When FeAsO4 (I-4) is calculated with r2SCAN+U, the largest local moment is 3.84 μ_B, the volume magnetization μ_0M is 0.00 T and the lowest energy among non-FM spin configurations, referenced to FM is -11 meV per magnetic atom. As measured, FeAsO4 (P21/c) has an ordered moment of 4.01 μB (for Fe, 4.2 K, time-of-flight neutron powder diffraction).

When KHSO4 (P212121) is calculated with r2SCAN+rVV10, the net magnetic moment μ is 0.00 μB/atom.

When Li9Al (R-3m) is calculated with DFT-PBE, the net magnetic moment μ is 0.00 μB/atom.

We ran DFT-r2SCAN on Li2MnTeSe (R3m) and found that its V/N is 23.8 Å^3/atom.

When Hf2Fe2In (P4/mbm) is calculated with DFT-r2SCAN, the V/N is 17.5 Å^3/atom.

We ran DFT-r2SCAN on RbErZnTe3 (Cmcm) (remark: 4f levels left out) and found that its calculated band gap E_g is 1.76 eV.

We ran DFT-HSE06 on LuAsO4 (P2/c) and found that its net magnetic moment μ is 0.00 μB/atom.

When VAu4 (I4/m) is calculated with DFT-PBE, the V/N is 17.2 Å^3/atom.

When ZrRe4B4 (P42/n) is calculated with DFT-r2SCAN, the volumetric mass density is 12.91 g/cc, the energy relative to competing phases is 197 meV/atom, the cohesive energy per atom is 7.07 eV/atom and the DOS at E_F is 0.42 per eV per atom.

When Ta4MnB5 (Cmcm) (compare: mixture) is calculated with DFT-PBE, the PBE-optimized volume is 10.83 Å^3/atom, the PBE formation energy is -0.723 eV/atom and the maximum atomic magnetic moment (PBE) is 1.92 μ_B.

When ZrTi2Ru (P4/nmm) is calculated with DFT-r2SCAN, the ΔE_f is -0.39 eV/atom.

We ran DFT-r2SCAN on Cs2HfF6 (Cmcm) and found that its V/N is 17.7 Å^3/atom. Measurements on Cs2HfF6 (P-3m1) find a volume of 19.65 Å³/atom (diffraction).

When TaRuB (P-62m) is calculated with DFT-r2SCAN, the net magnetic moment μ is 0.00 μB/atom.

When RbF·H2O (Imm2) is calculated with r2SCAN+rVV10, the V/N is 14.7 Å^3/atom.

When Ta3ReB4 (Immm) is calculated with DFT-PBE, the bulk elastic modulus is 270 GPa.

When Ba5PdSn4 (P-1) is calculated with DFT-r2SCAN, the net magnetic moment μ is 0.03 μB/atom.